| Formula | Symmetry | Case | Functional | Volume per atom [Å3/atom] | observed |
|---|---|---|---|---|---|
| CuLu2O4 | #64 | - | DFT-HSE06 | 12 | - |
| Nb6CN5 | P-31m | - | DFT-r2SCAN | 11 | - |
| Au2In2MgSr | #164 | - | OFR2 | 24 | - |
| BrCsH2Sn | #8 | - | DFT (LDA) | 26 | - |
| CdNiPbPt | #216 | - | DFT-r2SCAN | 18 | - |
| CSi3 | #12 | (001) plane strained biaxially by +1.5% | DFT-PBEsol | 15 | - |
| NbOClBr2 | C2 | - | HSE06+D3(BJ) | 25 | - |
| Ba3As2P | P-62m | - | PET-OMAD-S+D3(BJ) (machine-learned potential) | 32 | - |
| AcNaSr2Te4 | #10 | - | MACE-MPA-0 (machine-learned potential) | 38 | - |
| CdGeO5Si | #15 | - | MACE-MPA-0 (machine-learned potential) | 11 | - |
| MgRuSn | Pmmm | - | HISS | 20 | - |
| zincblende InSb | - | +1% axial strain in the [110] direction | LAK | 38 | unstrained InSb (F-43m): volume 34.12 Å³/atom (diffraction) |